r2SCAN meta-GGA predicts that cotunnite-type PbBr2 (Pnma) (at 6 GPa) has an elastic Debye temperature of 165.7 K.
r2SCAN meta-GGA predicts that Ac4N2Se3 (C2/m) (on the lattice of Ac4N2S3) (remark: without LO-TO splitting) has a highest zone-center phonon of 545 cm-1.
HSE06 hybrid DFT gives Mg2InNbO6 (R3) a theoretical smallest direct gap of 5.122 eV and a hole mass (harmonic mean over directions) of 1.686 m_e.
PET-MAD-S 1.6 (machine-learned potential) gives In4Al2N5As (P3m1) a formation energy of -0.4 eV/atom.
r2SCAN meta-GGA gives BaCaBiH (P-6m2) a volume of 30 Å³/atom.
OFR2 gives GeSi3 (P-4m2) (+3% shear strain between [100] and [001]) a theoretical smallest direct gap of 0.634 eV.
EV93 gives CuBC4N4 (P-43m) (-3% [001] uniaxial strain) a theoretical smallest direct gap of 3.315 eV.
rVV10 gives RbH2I (Pmmn) (remark: without LO-TO splitting) a highest zone-center phonon of 4204 cm-1.
DFT-LDA predicts that A7 Sb (biaxially strained by -0.5% in the (11-20) plane) has a volume of 29 Å³/atom. When unstrained Sb (R-3m) is measured, the volume is 29.99 Å³/atom (78 K, diffraction).
PET-MAD-S 1.6 (machine-learned potential) predicts that MgScNO (P4/mmm) has a volume of 11 Å³/atom.
BEEF-vdW predicts that Zr3S2Se2Te2 (P3m1) has a volume of 29 Å³/atom.
optB88-vdW gives Ag3TaSe4 (P-43m) a volume of 30 Å³/atom.
DFT (PBEsol) gives SnBiF5 (C2/c) a shear modulus (Hill average) of 9.60 GPa, a Young's modulus (Hill average) of 25.43 GPa, a Poisson's ratio (Hill average) of 0.325, a longitudinal speed of sound in a polycrystal of 2.759 km/s and a transverse speed of sound in a polycrystal of 1.407 km/s.
optB88-vdW predicts that ilmenite-type ZnSiO3 (-2.25% [1-100] uniaxial strain) has a theoretical band gap of 4.0 eV.
DD-RSH-CAM predicts that delafossite CuAlO2 (R-3m) (+1.6% [11-20] uniaxial strain) has a theoretical band gap of 4.4 eV.
AM05+U predicts that Be3Cd3Se2Te4 (P3m1) has a theoretical band gap of 0.4 eV.